Simulation summary

Within LAK, tetragonal Sn<sub>5</sub>Ge<sub>3</sub>O<sub>8</sub> (#99) (+2.4% (001) biaxial strain) is found to have a hole effective mass m<sub>h</sub>* harmonically averaged over directions of 3.515 m₀. Within r²SCAN+rVV10, hexagonal PtIr<sub>3</sub>Ge<sub>2</sub> (#187) (remark: doubtful: it includes the strain energy of another functional's geometry) is found to have a heat of formation of -0.04 eV atom⁻¹. tetragonal CsVSb (#129) was studied in TASK, where its computed band gap equals 0.00 eV. Fe2Ir4GaAl (P4/mmm) was studied in DFT-HSE06, where its heat of formation equals -0.68 eV atom⁻¹. tetragonal Co<sub>4</sub>Ni<sub>3</sub>Ga (#139) was studied in DFT-PBEsol, where its electronic DOS in a window of about ±0.2 eV centered on the Fermi energy equals 1.175 states/eV per atom, its DOS spin polarization near E<sub>F</sub> equals -65.56 % and its highest spin magnetic moment among all atomic sites equals 1.460 Bohr magnetons. Sr2HfIrO6 (C2/m) was studied in DFT-PBEsol, where its bulk modulus B<sub>0</sub> equals 182 GPa. RhNiAgIn3 (Amm2) (+2% biaxial strain in the (001) plane) was studied in DFT-PBEsol, where its cell volume per atom equals 17.1 Å3/atom. Within DFT-r2SCAN, tetragonal V<sub>4</sub>Mo<sub>3</sub>Ru (#123) (remark: doubtful: two programs disagree under PBEsol) is found to have an optical constant n at 589 nm of 3.774, an extinction coefficient κ (λ = 589 nm) of 4.114 and an extinction coefficient κ (λ = 193 nm) of 2.901. cubic MoAg (#221) was studied in TPSS (remark: doubtful: it includes the strain energy of another functional's geometry), where its heat of formation equals 0.96 eV atom⁻¹. rhombohedral Sc<sub>4</sub>AgNi<sub>2</sub>Zn (#166) was studied in BEEF-vdW, where its cell volume per atom equals 17.9 Å3/atom. Within DFT-r2SCAN, tetragonal KNbO<sub>3</sub> (#99) (strained +3.6% in shear between [110] and [001]) (remark: doubtful: the cells may differ in a second way, such as a distortion that only some of them made, so their differences needn't come from the stated change) is found to have a conduction-band effective mass of 0.55 m₀. monoclinic CsAlS<sub>2</sub> (#15) (-2.25% [010] uniaxial strain, lateral dimensions fixed) was studied in HLE17, where its computed band gap equals 4.75 eV. Within DFT-r2SCAN, rhombohedral Zr<sub>2</sub>Ti<sub>2</sub>Ru<sub>3</sub>N<sub>7</sub> (#160) (-1.5% (0001) biaxial strain) is found to have an out-of-plane strain normal to (0001) of 1.785 %. orthorhombic V<sub>6</sub>CrFe (#65) (at p = 5 GPa) was studied in vdW-DF2, where its electronic DOS in a window of about ±0.2 eV centered on the Fermi energy equals 1.069 states/eV per atom. Within MS-B86bl, orthorhombic Au<sub>2</sub>Pd<sub>3</sub>NiIn<sub>2</sub> (#38) is found to have an electronic DOS in a window of about ±0.2 eV centered on the Fermi energy of 0.335 states/eV per atom. trigonal NiIr<sub>2</sub>Si<sub>2</sub> (#164) was studied in DFT-r2SCAN (remark: without LO-TO splitting), where its top zone-centre optical mode equals 382 cm^-1. Within BLYP, hcp Zn (P63/mmc) is found to have a cell volume per atom of 15.0 Å3/atom. Measurements on Zn (P63/mmc) find a volume of 15.21 Å³/atom (diffraction). rhombohedral In<sub>4</sub>Cd<sub>3</sub> (#166) was studied in DFT-PBEsol (remark: doubtful: it relaxed to a cell whose proportions differ from the given one's by over 8%), where its cell volume per atom equals 24.4 Å3/atom. rhombohedral CBrN (#160) was studied in HSE06+D3, where its computed band gap equals 6.69 eV. Within DFT-PBEsol, tetragonal Sc<sub>2</sub>SbO<sub>2</sub> (#139) is found to have a cell volume per atom of 16.2 Å3/atom. Within DFT (LDA), hexagonal Sn<sub>4</sub>Si<sub>2</sub>TeSe (#187) is found to have a cell volume per atom of 23.9 Å3/atom. Within DFT-HSE06, GeS<sub>2</sub>-II is found to have a computed band gap of 3.89 eV. In the lab, GeS2 (amorphous) shows an optical gap of 3.15 eV. Within evGW@r²SCAN, PbGe4O9 (C2) is found to have a computed band gap of 6.05 eV. monoclinic PbZrSi<sub>2</sub>O<sub>7</sub> (#5) (fixed CaZrSi<sub>2</sub>O<sub>7</sub> cell) was studied in DFT-HSE06, where its average distance from each atom to its closest neighbor equals 1.717 Å and its mean distance d<sub>avg</sub> of the 4 nearest atoms from the Pb site equals 2.376 Å. rhombohedral V<sub>2</sub>AlC (#160) was studied in PET-OMat-S (machine-learned potential) (remark: without LO-TO splitting), where its top zone-centre optical mode equals 698 cm^-1. Within HSE12, trigonal Sn<sub>2</sub>TeSe<sub>6</sub> (#162) is found to have a computed band gap of 0.94 eV. Within DFT-r2SCAN, MoWSb3 (Cm) (at 2 GPa) is found to have an electronic DOS in a window of about ±0.2 eV centered on the Fermi energy of 0.384 states/eV per atom. Ag2O3 (Fdd2) (+2% biaxial strain in the (100) plane, other dimensions held) was studied in DFT-r2SCAN, where its hole effective mass m<sub>h</sub>* harmonically averaged over directions equals 3.294 m₀, its elastic strain energy equals 6.106 meV/atom and its half-trace of the in-plane stress tensor (compression negative) equals 4.158 GPa. Within DFT-PBEsol, tetragonal ZrPt<sub>5</sub>Ag<sub>2</sub> (#139) is found to have a heat of formation of -0.51 eV atom⁻¹. rhombohedral PtNi<sub>2</sub>Si<sub>4</sub> (#166) was studied in vdW-DF-cx, where its electronic DOS in a window of about ±0.2 eV centered on the Fermi energy equals 0.272 states/eV per atom. Within DFT-PBEsol, monoclinic Ge<sub>4</sub>Si<sub>5</sub>C<sub>3</sub> (#8) (at p = 4 GPa) (remark: doubtful: this method may have relaxed the cell to another structure than the given one) is found to have a cell volume per atom of 16.7 Å3/atom. Within WC, NiAs-type AlP (P63/mmc) (-2.25% biaxial strain in the (11-20) plane, other dimensions held) is found to have a computed band gap of 0.00 eV. When unstrained AlP (F-43m) is measured, the band gap is 2.45 eV (300 K).